Within SevenNet-l3i5 (machine-learned potential), MgScCH in P4/mmm is found to have a shear modulus (Hill average) of 87.43 GPa, a Young's modulus (Hill average) of 210.9 GPa, an elastic constant C11 of 238.2 GPa, an elastic constant C12 of 96.90 GPa, an elastic constant C13 of 37.79 GPa and an elastic constant C33 of 258.0 GPa.
FeNiO2 in C2/m was studied in MACE-MPA-0 (machine-learned potential) (remark: doubtful), where its shear modulus (Hill average) equals 56.31 GPa, its Young's modulus (Hill average) equals 153.8 GPa, its Poisson's ratio (Hill average) equals 0.366, its longitudinal speed of sound in a polycrystal equals 6.681 km/s, its transverse speed of sound in a polycrystal equals 3.072 km/s and its elastic Debye temperature equals 475.2 K.
Cs2Zn3ZrF12 in R-3m was studied in PET-OMat-S (machine-learned potential), where its shear modulus (Hill average) equals 18.77 GPa, its Young's modulus (Hill average) equals 48.42 GPa, its elastic constant C11 equals 71.27 GPa, its elastic constant C12 equals 32.07 GPa, its elastic constant C13 equals 21.91 GPa and its elastic constant C33 equals 56.42 GPa.
Within r2SCAN+SOC, CsCl-type SiRu in Pm-3m is found to have a shear modulus (Hill average) of 123.7 GPa, a Young's modulus (Hill average) of 323.7 GPa, an elastic constant C11 of 554.8 GPa, an elastic constant C12 of 145.9 GPa, an elastic constant C44 of 87.24 GPa and a Poisson's ratio (Hill average) of 0.309.
Within PET-MAD-S 1.6 (machine-learned potential), GeSi3 in P3m1 is found to have a shear modulus (Hill average) of 53.30 GPa, a Young's modulus (Hill average) of 131.9 GPa, an elastic constant C11 of 160.7 GPa, an elastic constant C12 of 53.54 GPa, an elastic constant C13 of 34.39 GPa and an elastic constant C33 of 189.1 GPa.
Experiment gives GaN (P63mc) a shear modulus of 123 GPa (isotropic average of measured elastic constants) and a Young's modulus of 320 GPa. GaN in P-6m2 was studied in rev-vdW-DF2, where its shear modulus (Hill average) equals 44.51 GPa, its Young's modulus (Hill average) equals 113.9 GPa, its elastic constant C11 equals 402.3 GPa, its elastic constant C12 equals 206.3 GPa and its elastic constant C13 equals 18.29 GPa.
Within SevenNet-0 (machine-learned potential), TaNb2C3 in P-3m1 is found to have a shear modulus (Hill average) of 132.8 GPa, a Young's modulus (Hill average) of 346.5 GPa, an elastic constant C11 of 464.0 GPa, an elastic constant C12 of 192.8 GPa, an elastic constant C13 of 231.3 GPa and an elastic constant C33 of 417.4 GPa.
Within PET-OMat-S (machine-learned potential), Pd4GeSi3 in Cmc21 is found to have a shear modulus (Hill average) of 47.56 GPa, a Young's modulus (Hill average) of 127.7 GPa, a Poisson's ratio (Hill average) of 0.343, a longitudinal speed of sound in a polycrystal of 5.040 km/s, a transverse speed of sound in a polycrystal of 2.466 km/s and an elastic Debye temperature of 331.0 K.
Hf3MoSi4 in Pm was studied in MACE-MPA-0 (machine-learned potential), where its shear modulus (Hill average) equals 87.96 GPa and its Young's modulus (Hill average) equals 223.3 GPa.
HfTi4V2N7 in R3m was studied in PET-OMat-S (machine-learned potential), where its shear modulus (Hill average) equals 147.3 GPa, its Young's modulus (Hill average) equals 371.8 GPa, its elastic constant C11 equals 438.5 GPa, its elastic constant C12 equals 152.7 GPa, its elastic constant C13 equals 182.6 GPa and its elastic constant C33 equals 428.2 GPa.
Within Stillinger-Weber (force field), Hg5S3Te2 in R3m is found to have a shear modulus (Hill average) of 16.62 GPa, a Young's modulus (Hill average) of 45.16 GPa, an elastic constant C11 of 71.48 GPa, an elastic constant C12 of 42.10 GPa, an elastic constant C13 of 41.28 GPa and an elastic constant C33 of 87.16 GPa.
Experimentally, LiBr (Fm-3m) has a shear modulus of 14.7 GPa (rock salt, 300 K, Hill average of single-crystal elastic constants, ultrasonic pulse), a Young's modulus of 37.67 GPa (NaCl structure, polycrystal, 298 K, Voigt-Reuss-Hill average of single-crystal constants, from single-crystal elastic constants), a C11 of 39.4 GPa (rocksalt), a C12 of 18.7 GPa (NaCl structure, single crystal, 298 K, adiabatic, ultrasonic) and a C44 of 19.1 GPa (rock salt, single crystal). rock-salt LiBr in Fm-3m was studied in r2SCAN, where its shear modulus (Hill average) equals 18.75 GPa, its Young's modulus (Hill average) equals 46.04 GPa, its elastic constant C11 equals 49.71 GPa, its elastic constant C12 equals 17.39 GPa and its elastic constant C44 equals 20.71 GPa.
Within PET-OMat-S (machine-learned potential), AlTa2C3 in Cmcm is found to have a shear modulus (Hill average) of 192.3 GPa and a Young's modulus (Hill average) of 467.0 GPa.
In the lab, BaSnO3 (Pm-3m) shows a shear modulus of 99.9 GPa (ceramic, 298 K, 95% dense) and a Young's modulus of 244 GPa (cubic, ceramic). cubic BaSnO3 in Pm-3m was studied in PBEsol, where its shear modulus (Hill average) equals 97.42 GPa, its Young's modulus (Hill average) equals 237.7 GPa, its elastic constant C11 equals 278.6 GPa, its elastic constant C12 equals 73.00 GPa and its elastic constant C44 equals 93.99 GPa.
Within SevenNet-0 (machine-learned potential), La2VAlO6 in P4/mmm is found to have a shear modulus (Hill average) of 62.71 GPa, a Young's modulus (Hill average) of 167.2 GPa, an elastic constant C11 of 284.9 GPa, an elastic constant C12 of 119.4 GPa, an elastic constant C13 of 101.7 GPa and an elastic constant C33 of 284.0 GPa.
PtCrO2 in C2/m was studied in MACE-MPA-0 (machine-learned potential) (remark: doubtful), where its shear modulus (Hill average) equals 70.40 GPa, its Young's modulus (Hill average) equals 189.7 GPa, its Poisson's ratio (Hill average) equals 0.348, its longitudinal speed of sound in a polycrystal equals 5.556 km/s, its transverse speed of sound in a polycrystal equals 2.685 km/s and its elastic Debye temperature equals 393.9 K.